Calculated properties

| formula | space group | case | functional | remark | result | measured |
|---|---|---|---|---|---|---|
| BaCdIn3 | I-4m2 | +1% uniaxial strain along [100] | PET-MAD-S 1.6 (machine-learned potential) | - | energy difference ΔE with respect to the unstrained lattice 0.391 meV atom⁻¹; axial stress under uniaxial loading (tensile positive) 0.469 GPa | - |
| Pt2Si | I4/mmm | +2% uniaxial strain along [001] | AM05 | - | DOS within ~0.2 eV of E_F 0.242 states/eV per atom; mean magnitude of the group velocity on the Fermi surface 10.95 10⁵ m/s; energy difference ΔE with respect to the unstrained lattice 3.574 meV atom⁻¹; axial stress under uniaxial loading (tensile positive) 3.801 GPa | - |
| MgIn2Se4 | P-42m | - | r2SCAN-L | - | atomic volume 28.6 A^3/atom | - |
| Zn5S3SeTe | R3m | +1.5% biaxial strain in the (10-10) plane | Stillinger-Weber (force field) | - | energy difference ΔE with respect to the unstrained lattice 4.442 meV atom⁻¹; half-trace of the in-plane stress tensor (compression negative) 2.047 GPa | - |
| Cu2SiS3 | Imm2 | -2.25% biaxial strain in the (010) plane | r2SCAN+rVV10 | - | atomic volume 16.8 A^3/atom | - |
| Ru4PtAl5 | P4/mmm | - | PBEsol | - | C33 347.0 GPa; C44 120.2 GPa; Poisson's ratio ν_H in the Hill approximation 0.295; speed of sound (longitudinal, polycrystalline) 6.230 km s⁻¹; polycrystalline transverse sound velocity 3.359 km s⁻¹; θ_D from elastic constants 470.6 K | - |
| Ti2Ag | I4/mmm | - | LAK | - | ΔE_f 0.04 eV/atom | formation enthalpy = -6.901 kJ/mol (powder, direct synthesis calorimetry) |
| SnGeSeTe | R3m | - | r²SCAN | - | ΔE_f -0.21 eV/atom | - |
| Na7TaO6 | R3 | - | MACE-MPA-0+D3(BJ) (machine-learned potential) | - | compression modulus 70 GPa | - |
| Nb5Cr | Cmmm | -3.6% biaxial strain in the (010) plane | HSE06 | - | DOS within ~0.2 eV of E_F 0.878 states/eV per atom; energy difference ΔE with respect to the unstrained lattice 14.09 meV atom⁻¹; half-trace of the in-plane stress tensor (compression negative) -3.085 GPa | - |
| InGa3Te3Se | P3m1 | - | rVV10 | - | C44 7.81 GPa; Poisson's ratio ν_H in the Hill approximation 0.272 | - |
| BaSrSnO4 | Cmcm | - | LAK | - | calculated E_g^dir 3.839 eV | - |
| SrPbC4N4S4 | C2 | - | optB88-vdW | doubtful: it includes the strain energy of another functional's geometry | ΔE_f -0.34 eV/atom | - |
| Ba3SrTa2O9 | P-3m1 | +2.4% biaxial strain in the (10-10) plane, other dimensions held | TM | - | energy difference ΔE with respect to the unstrained lattice 11.54 meV atom⁻¹; half-trace of the in-plane stress tensor (compression negative) 4.907 GPa | - |
| Ga4BAs5 | R3m | +0.5% uniaxial strain along [11-20] | PBEsol | - | energy difference ΔE with respect to the unstrained lattice 0.161 meV atom⁻¹; axial stress under uniaxial loading (tensile positive) 0.513 GPa | - |
| TaNi | P4/mmm | - | HISS | - | calculated electronic band gap 0.00 eV | - |
| Bi7SbO12 | P1 | - | r²SCAN | - | hole conductivity effective mass (directional harmonic mean) 1.108 m₀; maximum zone-centre phonon frequency ω_max of the modelled cell 641.2 1/cm; mixing enthalpy with respect to Pccn Bi2O3 and Pccn Sb2O3 -2.779 meV atom⁻¹ | - |
| MgTiCuZn | F-43m | +2% biaxial strain in the (110) plane | AM05 | - | atomic volume 15.3 A^3/atom | - |
| PtGa2S4 | C2/m | - | LDA | doubtful: it includes the strain energy of another functional's geometry | ΔE_f -0.51 eV/atom | - |
| Ti4MgC2P | P-6m2 | - | r²SCAN | - | ΔE_f -0.85 eV/atom | - |
| HfAg2In | F-43m | - | SCAN | - | calculated electronic band gap 0.00 eV | - |
| CsKC8N6 | Cm | - | PET-MAD-S 1.6 (machine-learned potential) | - | compression modulus 11 GPa | - |
| Al2PSb | I-42d | - | PET-OMAD-S+D3(BJ) (machine-learned potential) | - | atomic volume 23.6 A^3/atom | - |
| YRh2NiB | P4/mmm | - | HISS | - | calculated electronic band gap 0.00 eV | - |
| Mg2SnS3O | Cm | +3.6% shear strain between [001] and [010] | r²SCAN | - | energy difference ΔE with respect to the unstrained lattice 1.777 meV atom⁻¹; τ_shear 0.737 GPa | - |
| Ti6AlSb2 | P-62m | - | HSE06 | doubtful: it includes the strain energy of another functional's geometry | ΔE_f -0.50 eV/atom | - |
| RaMg2Se3 | Immm | - | HSE06 | - | atomic volume 27.2 A^3/atom | - |
| Hf2NbSb | P4/mmm | - | AM05 | - | lowest zone-center optical phonon frequency (negative if imaginary) 97.54 1/cm | - |
| Ga | Cmcm | at 9 GPa | HSE06 | - | lowest zone-center optical phonon frequency (negative if imaginary) 61.10 1/cm | - |
| Ti3Au | P4/mmm | - | WC | - | DOS within ~0.2 eV of E_F 1.037 states/eV per atom; mean magnitude of the group velocity on the Fermi surface 2.004 10⁵ m/s | - |
| AlB2P2As | I-4m2 | -1.5% biaxial strain in the (100) plane | revM11 | - | calculated electronic band gap 5.62 eV | - |
| BaZnGa2Al | I-4m2 | - | r2SCAN+rVV10 | - | atomic volume 21.8 A^3/atom | - |